phonons alone in r2SCAN, at 300 K predicts that MgSc5O8 [R-3m] has a mean free path of electrons at 300 K of 4.4 nm. r²SCAN gives AgLaO$_{6}$Ti$_{2}$ [R32, No. 155] a formation energy of -3.0 eV per atom. a fit to the RPA's screening (on r2SCAN's bands) predicts that TaOBr3 [C2/m] has an inverse range of the screening of 1.18 Å⁻¹. r²SCAN predicts that BBeTa [P6$_{3}$/mmc, No. 194] has a density of 11.26 g/cm³, an energy above competing phases of 18 meV/atom, a cohesive energy of 6.69 eV/atom and a states at Fermi level of 0.08 per eV per atom. r²SCAN predicts that Cu$_{3}$In$_{6}$SiTe$_{13}$Tl [P1, No. 1] has a formation energy of -0.4 eV per atom. HSE predicts that GeMnO$_{4}$ [Cmmm, No. 65] has a calculated least direct gap of 2.62 eV. HSE06+D3 gives RbBrCl2 [P63/mmc] a calculated least direct gap of 3.68 eV, a calculated band gap with spin-orbit coupling of 3.53 eV, a density of 3.33 g/cm³ and an energy above competing phases of 111 meV/atom. phonons at Γ and the response to a field (r2SCAN+rVV10) gives Ag$_{2}$GeMgTe$_{4}$ [I-4, No. 82] (temperature: 900, bands: hse06, carriers: electrons, doping: 19) a static permittivity, as AMSET was given it of 11.7 and a polar phonon's effective energy of 21 meV. r²SCAN predicts that the (100) face of N$_{2}$Si$_{2}$Sn [Cmc2$_{1}$, No. 36] (remark: may be polar) has a surface energy of 1.7 J/m². r²SCAN predicts that Cs7Pb7O9(BO3) [R3] has a density of 5.94 g/cm³, an energy above competing phases of 45 meV/atom and a cohesive energy of 3.89 eV/atom. r2SCAN+rVV10 predicts that AsInS [Pnma, No. 62] has a volume of 25 Å³ per atom. r2SCAN+rVV10 predicts that HgI$_{3}$K [Pna2$_{1}$, No. 33] has a bulk modulus of 12 GPa. HSE gives SeSn [Ama2, No. 40] a volume of 28 Å³ per atom. As measured, SeSn (Fm-3m) has a volume of 27.27 Å³/atom (diffraction). r2SCAN+rVV10 predicts that Li2Mg12ScAlO16 [Pmmm] has a density of 3.58 g/cm³, an energy above competing phases of 22 meV/atom and a cohesive energy of 5.49 eV/atom. r²SCAN gives Bi$_{2}$O$_{12}$Sr$_{2}$Ti$_{3}$Zn [Cmm2, No. 35] a volume of 13 Å³ per atom. r²SCAN predicts that Ba$_{2}$In$_{5}$Sn$_{12}$ [Fd-3m, No. 227] has a formation energy of -0.2 eV per atom. r²SCAN gives V7MnFe16Ga4Al4 [I4/mmm] a density of 7.76 g/cm³, an energy above competing phases of 60 meV/atom and a cohesive energy of 4.42 eV/atom. r2SCAN+rVV10 gives the (0001) face of Bi$_{2}$In$_{2}$Te$_{5}$ [P-3m1, No. 164] a work function of 5.0 eV. r2SCAN+U predicts that zeta-O$_{5}$V$_{2}$ has a Debye mean of the sound speeds of 3.50 km/s, a highest sound speed in any direction of 8.66 km/s, a lowest sound speed in any direction of 2.37 km/s, an acoustic impedance of a polycrystal of 19.9 MRayl and a least lattice thermal conductivity at 300 K by Cahill's model of 1.10 W/(m K). r2SCANh predicts that Li5Sc4ZrIr4AlSn5 [I-4] has a volume of 17 Å³ per atom. r2SCAN+rVV10 gives RbErMgCl6 [P312] a bulk modulus of 19 GPa. r2SCAN+rVV10 predicts that As$_{5}$Ge$_{5}$P$_{24}$ [P-1, No. 2] has a calculated band gap of 0.4 eV. a calculation of the electrons' pair interaction (RPA screening on LDA's bands, with Morel-Anderson retardation) gives H$_{2}$N$_{6}$TiZr$_{6}$ [R-3m, No. 166] a Coulomb repulsion μ* for phonons of 25 meV of 0.09. Boltzmann equation in r2SCAN predicts that SiTe2 [I-42d] (temperature: 300) has a mean lattice thermal conductivity at 300 K by the Boltzmann equation in r2SCAN of 3.27 W/(m K), a lattice thermal conductivity in its worst direction at 300 K by the Boltzmann equation in r2SCAN of 3.09 W/(m K), a ratio of the best direction's lattice thermal conductivity to the worst's at 300 K by the Boltzmann equation in r2SCAN of 1.17, a mean width of the phonons, as a share of their frequency, at 300 K by the Boltzmann equation in r2SCAN of 0.70 % and a share of the lattice thermal conductivity that is tunnelling between modes at 300 K by the Boltzmann equation in r2SCAN of 2.00 %.